DFT results

rMGGAC gives Be4Se3O [P-43m] an effective mass of electrons of 0.41 m_e. PET-OMat-S (machine-learned potential) gives Sn3Pb3Si2 [P3m1] (+0.5% biaxial strain in the (0001) plane) (remark: without LO-TO splitting) a highest Γ-point phonon frequency of 388 cm-1. r²SCAN gives Au<sub>2</sub>ZnGe [Fm-3m] a heat of formation of 0.12 eV per atom. PBEsol predicts that ordered CaSe<sub>0.5</sub>Te<sub>0.5</sub> [P-6m2] has a computed bandgap of 2.05 eV. PBEsol gives In3Al2P2As3 [R3m] (remark: without LO-TO splitting) a highest Γ-point phonon frequency of 377 cm-1. PBEsol predicts that Sc<sub>2</sub>YN<sub>3</sub> [Pmmn] (remark: without LO-TO splitting) has a highest Γ-point phonon frequency of 616 cm-1. MACE-MPA-0 (machine-learned potential) gives stannite ZnAg<sub>2</sub>SnTe<sub>4</sub> (remark: without LO-TO splitting) a highest Γ-point phonon frequency of 163 cm-1. AK13 predicts that NaAgZnSiTe4 [I-4] has an effective mass of electrons of 0.31 m_e. HSE06 gives LaNiPdAs2 [I-4m2] (+1.5% biaxial strain in the (110) plane) a min. optical phonon freq. at Γ (imag. as negative) of 29.79 cm-1. r²SCAN predicts that HfMnPt<sub>2</sub> [I4/mmm] has a heat of formation of -0.94 eV per atom. r²SCAN predicts that rhombohedral barium metatitanate (+1.6% biaxial strain in the (11-20) plane) (remark: doubtful: two programs disagree under PBEsol) has a low-frequency dielectric constant of 30.2. Experimentally, unstrained BaTiO3 (trigonal perovskite, R3m) has a static permittivity of 500 (173 to 203 K, approximate, below 100 MHz). r²SCAN predicts that Ga<sub>2</sub>Al<sub>2</sub>As<sub>3</sub>Sb [R3m] (remark: without LO-TO splitting) has a highest Γ-point phonon frequency of 363 cm-1. r²SCAN-L predicts that YGe<sub>3</sub> [Cmcm] (+1.6% biaxial strain in the (010) plane) has a DOS within ~0.2 eV of E<sub>F</sub> of 0.330 states/eV per atom. PET-MAD-S 1.6 (machine-learned potential) gives NbTiMo<sub>2</sub>Si<sub>4</sub> [Pm] (remark: doubtful: it relaxed to a cell whose proportions differ from the given one's by over 8%) a B<sub>0</sub> of 189 GPa. HSE06 gives HgBe4STe4 [R3m] (remark: doubtful) an effective mass of electrons of 0.55 m_e. PET-OMat-S (machine-learned potential) gives Ti3NbRu4 [P4/mmm] an atomic volume of 15.0 Å³/atom. HSE06 predicts that MgCdO2 [I-42d] has a computed bandgap of 2.66 eV. PET-OMat-S (machine-learned potential) gives BaAgIBr<sub>2</sub> [C2/m] a B<sub>0</sub> of 20 GPa. r²SCAN+rVV10 predicts that Rb<sub>2</sub>MnCl<sub>5</sub>Br [I4mm] has an atomic volume of 26.5 Å³/atom. PBEsol predicts that InAl<sub>2</sub>As<sub>2</sub>Sb [P3m1] has a heat of formation of -0.24 eV per atom. PET-OMat-S (machine-learned potential) gives SiGe<sub>2</sub> [C222<sub>1</sub>] a mixing enthalpy (reference states: Ge and Si, both in space group P43212) of 33.55 meV atom⁻¹. PBEsol predicts that Fr<sub>2</sub>NbSeICl<sub>4</sub> [I4mm] (remark: doubtful) has a mean high-frequency relative permittivity of 3.914 and a long-wavelength index of refraction (isotropic average) of 1.978. r²SCAN+D3(BJ)-ATM gives Li2O [P42/mnm] (-2.4% biaxial strain in the (110) plane) a low-frequency dielectric constant of 7.0. Experimentally, unstrained Li2O (Fm-3m) has a static permittivity of 8.1 (single crystal, 298 K). rev-vdW-DF2 gives Cu3N [Pm-3m] a min. optical phonon freq. at Γ (imag. as negative) of 105.7 cm-1. LDA gives Sc<sub>2</sub>HfCu<sub>2</sub> [P-3m1] (on the lattice of Sc2HfIr2) a DOS within ~0.2 eV of E<sub>F</sub> of 1.224 states/eV per atom. r²SCAN+D3(BJ) predicts that 1T-niobium(IV) telluride (-0.5% uniaxial strain along [1-100]) (remark: without LO-TO splitting) has a highest Γ-point phonon frequency of 266 cm-1. Experimentally, unstrained NbTe2 (monoclinic distorted 1T, C2/m) has a highest zone-centre phonon of 254.1 cm⁻¹ (Raman spectroscopy). mBEEF gives CaHfNi<sub>2</sub> [P4/mmm] an atomic volume of 17.9 Å³/atom. PBEsol predicts that Sr<sub>2</sub>SeH<sub>2</sub> [P-3m1] has a computed bandgap of 1.56 eV. PBEsol predicts that Mg4TaNbN6 [Cm] (+2.4% biaxial strain in the (100) plane) has an atomic volume of 13.4 Å³/atom. PET-OMat-S (machine-learned potential) predicts that Ti<sub>4</sub>NiAu [P4/mmm] has a C44 of 80.89 GPa, a Voigt-Reuss-Hill Poisson ratio ν<sub>VRH</sub> of 0.319, a longitudinal sound speed in the polycrystalline material of 5.161 km/s, a shear sound speed (polycrystalline) of 2.660 km/s and an elastic Debye temperature θ<sub>D</sub> of 352.5 K. PET-OMAD-S (machine-learned potential) gives TiAg2Sb [P4/mmm] an atomic volume of 18.0 Å³/atom. r²SCAN gives Cu<sub>2</sub>ZnGeTe<sub>4</sub> [I-4] (-1.5% biaxial strain in the (001) plane) a min. optical phonon freq. at Γ (imag. as negative) of 55.84 cm-1.